According to HSE06+D3, FrAlHBr$_3$ (Pnma) has an atomic volume of 33.2 Å3/atom. According to r2SCAN meta-GGA, YPtGe$_2$ (Immm) has an atomic volume of 19.3 Å3/atom. Experiment gives Bi8Te9 (R-3m) a volume of 34.02 Å³/atom (diffraction). At the r2SCAN+rVV10 level, Bi$_8$Te$_9$ (R$\bar{3}$m) shows an atomic volume of 35.0 Å3/atom. At the DFT (PBE) level, Lu2Hf2BS3 (P-3m1) (no spin) shows an atomic volume of 17.8 Å3/atom. At the r2SCAN meta-GGA level, BaAg4Ga4 (I422) shows an atomic volume of 21.8 Å3/atom. According to r2SCAN+U, NiSb2O6 (P42/mnm) has an atomic volume of 11.2 Å3/atom. At the r2SCAN meta-GGA level, CsLi(BF$_4$)$_2$ (P$\bar{4}$) shows an atomic volume of 19.3 Å3/atom. According to r2SCAN meta-GGA, Cu$_2$MnO$_4$ (P2$_1$2$_1$2) has an atomic volume of 9.8 Å3/atom. According to r2SCAN meta-GGA, Cs2ThO3 (C2/m) has an atomic volume of 22.4 Å3/atom. According to DFT (PBE), AgCuS$_4$ (P2$_1$/c) has an atomic volume of 18.2 Å3/atom. According to r2SCAN meta-GGA, Na$_2$InGa (F$\bar{4}$3m) has an atomic volume of 22.2 Å3/atom. According to r2SCAN meta-GGA, 3R-AgScO$_2$ has an atomic volume of 13.8 Å3/atom. According to r2SCAN meta-GGA, Li2CuGa (P4/nmm) has an atomic volume of 13.8 Å3/atom. At the r2SCAN meta-GGA level, MgWO$_2$(O$_2$)$_2$ (C2) shows an atomic volume of 19.6 Å3/atom. At the DFT (PBE) level, UNb$_3$B$_6$ (Amm2) shows an atomic volume of 12.0 Å3/atom. According to r2SCAN meta-GGA, Ti$_4$MoAl$_5$ (P4/m) has an atomic volume of 15.8 Å3/atom. At the r2SCAN+U level, Ra2MnSiO6 (P-3m1) shows an atomic volume of 14.2 Å3/atom. As measured, SiH (P-3m1) has a volume of 17.15 Å³/atom (diffraction). At the DFT (PBE) level, SiH (P-3m1) shows an atomic volume of 19.9 Å3/atom. According to r2SCAN+rVV10, CrSbSe3 (Pnma) has an atomic volume of 23.5 Å3/atom. According to r2SCAN meta-GGA, Mg$_2$Mn$_3$Si$_5$N$_{10}$ (Cm) has an atomic volume of 10.7 Å3/atom. Measurements on Rb2MnCl6 (Fm-3m) find a volume of 26.45 Å³/atom (diffraction). According to DFT (PBE), Rb$_2$MnCl$_6$ (P$\bar{3}$m1) has an atomic volume of 30.4 Å3/atom. According to DFT (PBE), Cs$_2$SrOsO$_6$ (Fm$\bar{3}$m) has an atomic volume of 17.4 Å3/atom. Experimentally, Rb2PdCl6 (Fm-3m) has a volume of 27.69 Å³/atom (diffraction). At the DFT (PBE) level, vacancy-ordered double perovskite Rb2PdCl6 (Fm-3m) shows an atomic volume of 29.5 Å3/atom. At the DFT (PBE) level, Mn$_3$FeSb$_4$ (P$\bar{3}$m1) shows an atomic volume of 19.2 Å3/atom.